BeGeSbP (110) (Cc) by r2SCAN (remark: may be polar) => surface energy 0.89 J/m²
Sc5SbSe5 (Cm) by r2SCAN => bulk modulus 67 GPa
Zn2Ni5Ge (I4/mmm) by r2SCAN => formation energy -0.21 eV per atom
Bi2Mg2La (11-21) (P-3m1) by r2SCAN => work function 3.54 eV
Al4CdSb4S (Cm) by r²SCAN+rVV10 => bulk modulus 56 GPa
SnMgAg2Te4 (I-42m) by r2SCAN => formation energy -0.38 eV per atom
Sc5Ge4 (Cmce) by r2SCAN => phonon-limited resistivity at 300 K 51.1 μΩ cm
Zr8O2N3 (C2/m) by r2SCAN => phonon-limited resistivity at 300 K along the best direction in r2SCAN 59.43 μΩ cm
Ni6MgPr12 (110) (Im-3), NSP calculation by r2SCAN => work function 3.11 eV
rock-salt InAs (Fm-3m) by r2SCAN => volume 23.0 Å³ per atom; vs expt.: InAs (F-43m): volume = 27.79 Å³/atom (diffraction)
MgB4 (Pnma) by HSE06 => calculated least direct gap 1.11 eV
WSnO4 (Pna21) by r²SCAN, of the electrons alone, at long wavelengths => birefringence 0.246, refractive index 2.526
orthorhombic HfCaO3 by HSE06 => static dielectric constant 29.4
Cu6ZnFe2Sn3S12 (I-4) by r2SCAN => free path beyond which half of the heat is carried at 300 K by the Boltzmann equation in r2SCAN 175.2 nm, share of the heat-carrying phonons' scattering that is by four-phonon collisions at 300 K by the Boltzmann equation in r2SCAN 16.9 %
Ti3C2N (Immm) by G0W0 from r²SCAN => lifetime of electrons at 2 eV by G0W0 9.1 fs, inelastic mean free path of electrons at 2 eV by G0W0 3.0 nm, inelastic mean free path of electrons at 5 eV by G0W0 1.0 nm, lifetime of holes at 2 eV by G0W0 16.5 fs, inelastic mean free path of holes at 2 eV by G0W0 9.9 nm
Ni8ScP2 (C2/m) by r2SCAN => phonon-limited resistivity at 300 K along the best direction in r2SCAN 16.28 μΩ cm
Ag2InAlSe4 (I-4) by HSE06 => calculated band gap 1.60 eV
CaZr(BO3)2 (R-3) by G0W0 with spin-orbit coupling => calculated band gap 7.48 eV
Mg2Al2Se5 (P-3m1) by r²SCAN+rVV10 => volume 23.1 Å³ per atom
Zr2SrO5 (Cmcm) by TASK => calculated excess of the least direct gap over the band gap in TASK 0.00 eV
rhombohedral perovskite AlLaO3 by r²SCAN0 (remark: without LO-TO splitting) => highest zone-center phonon 795 cm⁻¹
ordered Mg0.5Cd0.5Se (P-4m2) by G0W0 from r²SCAN (with r²SCAN's spin-orbit coupling added) => calculated excess of the least direct gap over the band gap by G0W0 with spin-orbit coupling 0.00 eV
Ti2SrBaO6 (I4mm) by r²SCAN+rVV10 => magnetic moment 0.00 μB per atom
Al2Co3Si (111) (P4/mmm) by r2SCAN => surface energy 2.30 J/m²